DFT results

compound	space group	system	theory	remark	result	measured
Na2Zn intermetallic	I4/mcm, tetragonal	using the Na2Au cell parameters	PBEsol	-	density of states N(E) averaged over approximately E_F ± 0.2 eV 0.400 states/eV per atom; direction-averaged Drude plasma frequency 6.333 eV; intraband plasma energy for polarisation parallel to the basal plane 5.111 eV; bare c-axis plasma frequency ω_p,c 8.250 eV; direction-averaged ρλ 11.95 10⁻¹⁶ Ω m²; product of resistivity and electron mean free path in the ab plane 16.41 10⁻¹⁶ Ω m²	-
calcium fluoride (CaF2)	Fm-3m, cubic	(111)-plane biaxial strain: +2%	GLLB-SC	-	direction-averaged hole mass m_h (harmonic mean) 1.276 m₀	-
VNbN2 (vanadium niobium nitride)	P-6m2, hexagonal	-	PBEsol	-	phonon-limited in-plane resistivity ρ_ab at room temperature 19.58 micro-ohm cm; ρ_c (phonon-limited, 300 K) 19.43 micro-ohm cm; e-ph coupling constant 0.211; mean free path of electrons at room temperature 10.71 nm	-
Y4P3S	Pm-3m, cubic	-	LDA	-	enthalpy of formation -1.93 eV atom⁻¹	-
alpha-MoB2	P6/mmm	at 8 GPa	PET-MAD-S 1.6 (machine-learned potential)	without LO-TO splitting	highest phonon wavenumber at q = 0 (without LO–TO splitting) 881 1/cm	-
tetragonal yttrium dicarbide	I4/mmm, tetragonal	-3% uniaxial deformation along [001]	r2SCAN	-	product of resistivity and electron mean free path in the ab plane 12.65 10⁻¹⁶ Ω m²; bulk resistivity × MFP, c direction 7.585 10⁻¹⁶ Ω m²; E(ε) − E(0) 21.04 meV/atom; σ (uniaxial, tension positive) -17.25 GPa	-
AlBNAs	R3m	-	PET-OMAD-S+D3(BJ) (machine-learned potential)	without LO-TO splitting	highest phonon wavenumber at q = 0 (without LO–TO splitting) 870 1/cm	-
LiScS2	R-3m	+2.25% uniaxial strain along [1-100]	PBEsol	-	bulk modulus K 57 GPa	-
α-germanium telluride	-	(0001)-plane biaxial strain: +2.4%	PBEsol	-	E(ε) − E(0) 9.032 meV/atom; mean in-plane stress (negative in compression) 2.224 GPa	-
GaAl2P2As	P3m1	+1% biaxial strain in the (0001) plane	PET-MAD-S 1.6 (machine-learned potential)	-	E(ε) − E(0) 2.222 meV/atom; mean in-plane stress (negative in compression) 1.653 GPa	-
C15 Pt2Na	Fd-3m, cubic	-	PET-OMAD-S (machine-learned potential)	-	atomic volume 17.4 Å³ per atom	volume 17.45 Å³/atom (diffraction)
ZrSiC2	R3m	-	PBE	-	conduction-band effective mass 0.49 m₀	-